Simulation summary

Sb2Se2Te, 2D sheet; DFT (LDA); lattice constant a: 4.051 Å; mean distance to the nearest neighbour: 2.878 Å; height between the outermost atoms: 6.901 Å; shortest distance from Sb to its first shell of neighbours: 2.777 Å; longest distance from Sb to its first shell of neighbours: 2.963 Å
orthorhombic Pd5Al3 in Pbam, under biaxial strain of -1.5% in the (010) plane; DFT-PBEsol; lattice constant a: 5.277 Å; lattice constant b: 10.64 Å; lattice constant c: 3.956 Å; density: 9.163 g/cm³; mean distance to the nearest neighbour: 2.541 Å; shortest distance from Pd to its first shell of neighbours: 2.493 Å [experiment: Pd5Al3 (Pbam): a = 5.35, b = 10.41, c = 4.03 Å (diffraction, on the paper's own axes); unstrained Pd5Al3 (Pbam): density = 9.073 g/cm³ (X-ray)]
rhombohedral Co3InPbS2 in R-3m; DFT-PBEsol; lattice constant a: 5.294 Å; lattice constant c: 13.47 Å; density: 8.574 g/cm³; mean distance to the nearest neighbour: 2.295 Å; shortest distance from Co to its first shell of neighbours: 2.141 Å; longest distance from Co to its first shell of neighbours: 2.141 Å
W4SeS7 in Cm, -3% biaxial strain in the (100) plane; r2SCAN+D3(BJ); lattice constant a: 25.86 Å; lattice constant b: 3.088 Å; lattice constant c: 5.346 Å; density: 8.257 g/cm³; mean distance to the nearest neighbour: 2.396 Å; shortest distance from Se to its first shell of neighbours: 2.507 Å
monoclinic MgGeTe3 in Pm, under biaxial strain of +1.2% in the (001) plane; rev-vdW-DF2; lattice constant a: 10.12 Å; lattice constant b: 4.379 Å; lattice constant c: 13.73 Å; density: 5.235 g/cm³; mean distance to the nearest neighbour: 2.829 Å; shortest distance from Te to its first shell of neighbours: 2.785 Å
rhombohedral CaCo2SnO6 in R32, under 9 GPa; DFT-PBEsol; lattice constant a: 5.214 Å; lattice constant c: 11.97 Å; density: 6.588 g/cm³; mean distance to the nearest neighbour: 1.917 Å; shortest distance from Sn to its first shell of neighbours: 2.054 Å; longest distance from Sn to its first shell of neighbours: 2.054 Å
trigonal ZnB2I8 in P-3m1; PBE+D3(BJ); lattice constant a: 7.524 Å; lattice constant c: 8.579 Å; density: 4.352 g/cm³; mean distance to the nearest neighbour: 2.303 Å
PtNi3Ge4 in Pm, +1.5% biaxial strain in the (001) plane; DFT-PBE; lattice constant a: 5.549 Å; lattice constant b: 3.614 Å; lattice constant c: 5.869 Å; density: 9.336 g/cm³; mean distance to the nearest neighbour: 2.401 Å; shortest distance from Ge to its first shell of neighbours: 2.341 Å
orthorhombic KBiSn2O6 in Amm2, uniaxially strained by +1% along [010]; DFT-PBE; lattice constant a: 8.235 Å; lattice constant b: 5.870 Å; lattice constant c: 5.913 Å; density: 6.757 g/cm³; mean distance to the nearest neighbour: 2.159 Å; shortest distance from K to its first shell of neighbours: 2.935 Å
orthorhombic W3MoSe8 in Imm2, under biaxial strain of -2% in the (010) plane; PBE+D3(BJ); lattice constant a: 3.215 Å; lattice constant b: 25.75 Å; lattice constant c: 5.569 Å; density: 9.217 g/cm³; mean distance to the nearest neighbour: 2.522 Å; shortest distance from W to its first shell of neighbours: 2.519 Å
trigonal WMoN2 in P3m1; DFT-PBE; lattice constant a: 5.733 Å; lattice constant c: 5.722 Å; density: 12.55 g/cm³; mean distance to the nearest neighbour: 2.161 Å; shortest distance from N to its first shell of neighbours: 2.140 Å; longest distance from N to its first shell of neighbours: 2.239 Å
monoclinic ZnInGaTe4 in C2; DFT (r2SCAN); lattice constant a: 8.569 Å; lattice constant b: 12.35 Å; lattice constant c: 6.059 Å; density: 5.566 g/cm³; mean distance to the nearest neighbour: 2.675 Å; β of the conventional cell: 135.0 °
PdSe in P42/m; DFT (r2SCAN); lattice constant a: 6.790 Å; lattice constant c: 6.960 Å; density: 7.676 g/cm³; mean distance to the nearest neighbour: 2.452 Å; shortest distance from Pd to another atom: 2.444 Å [experiment: a = 6.73, c = 6.91 Å (B34), density = 7.8 g/cm³]
tetragonal LaLuAl2O6 in I-42m, under 3 GPa; DFT-PBE; lattice constant a: 5.274 Å; lattice constant c: 7.552 Å; density: 7.332 g/cm³; mean distance to the nearest neighbour: 1.998 Å; shortest distance from O to its first shell of neighbours: 1.888 Å; longest distance from O to its first shell of neighbours: 1.912 Å
monoclinic HgZn7SeTe7 in Pm, uniaxially strained by +1% along [001]; DFT (r2SCAN); lattice constant a: 7.462 Å; lattice constant b: 4.304 Å; lattice constant c: 14.34 Å; density: 5.877 g/cm³; mean distance to the nearest neighbour: 2.624 Å; shortest distance from Te to its first shell of neighbours: 2.627 Å
CuPt-ordered GaAlAs2; DFT-PBEsol; lattice constant a: 4.023 Å; lattice constant c: 19.70 Å; density: 4.450 g/cm³; mean distance to the nearest neighbour: 2.461 Å; shortest distance from Al to its first shell of neighbours: 2.459 Å; longest distance from Al to its first shell of neighbours: 2.462 Å
Ca2FeMoSb4 in P-4m2, at 6 GPa; DFT-PBE; lattice constant a: 4.160 Å; lattice constant c: 10.36 Å; density: 6.662 g/cm³; mean distance to the nearest neighbour: 2.857 Å
orthorhombic Ge4SiC3 in Pmm2; DFT-PBE; lattice constant a: 3.397 Å; lattice constant b: 3.464 Å; lattice constant c: 10.06 Å; density: 4.975 g/cm³; mean distance to the nearest neighbour: 2.069 Å
orthorhombic La2IrSn4 in Amm2, under biaxial strain of +2% in the (010) plane; DFT-PBEsol; lattice constant a: 4.650 Å; lattice constant b: 4.511 Å; lattice constant c: 17.78 Å; density: 8.416 g/cm³; mean distance to the nearest neighbour: 2.871 Å; shortest distance from Sn to its first shell of neighbours: 2.573 Å
In6O in R-3m; DFT (r2SCAN); lattice constant a: 8.340 Å; lattice constant c: 21.36 Å; density: 5.459 g/cm³; mean distance to the nearest neighbour: 2.377 Å
rhombohedral In2Ga2AlSb5 in R3m; DFT-PBE; lattice constant a: 4.519 Å; lattice constant c: 55.34 Å; density: 5.114 g/cm³; mean distance to the nearest neighbour: 2.738 Å; shortest distance from Ga to its first shell of neighbours: 2.690 Å; longest distance from Ga to its first shell of neighbours: 2.741 Å
Ta2NbMoCo8 in P3m1; DFT-PBE; lattice constant a: 4.748 Å; lattice constant c: 7.701 Å; density: 11.29 g/cm³; mean distance to the nearest neighbour: 2.477 Å; shortest distance from Nb to its first shell of neighbours: 2.758 Å; longest distance from Nb to its first shell of neighbours: 2.955 Å
tetragonal NiCu2Zn in P4/mmm, uniaxially strained by -1.5% along [001]; DFT-PBE; lattice constant a: 3.622 Å; lattice constant c: 3.651 Å; density: 8.707 g/cm³; mean distance to the nearest neighbour: 2.561 Å; shortest distance from Ni to its first shell of neighbours: 2.561 Å; longest distance from Ni to its first shell of neighbours: 2.571 Å [experiment: unstrained NiCu2Zn (P4/mmm): a = 3.635, c = 3.635 Å (diffraction)]
tetragonal Nb3ZrO8 in I-42m, under biaxial strain of +0.75% in the (110) plane; DFT-PBEsol (remark: doubtful: the cells may differ in a second way, such as a distortion that only some of them made, so their differences needn't come from the stated change); lattice constant a: 4.980 Å; density: 6.545 g/cm³; mean distance to the nearest neighbour: 2.008 Å; shortest distance from Nb to its first shell of neighbours: 1.926 Å; longest distance from Nb to its first shell of neighbours: 2.104 Å; strain normal to the (110) plane: -2.035 %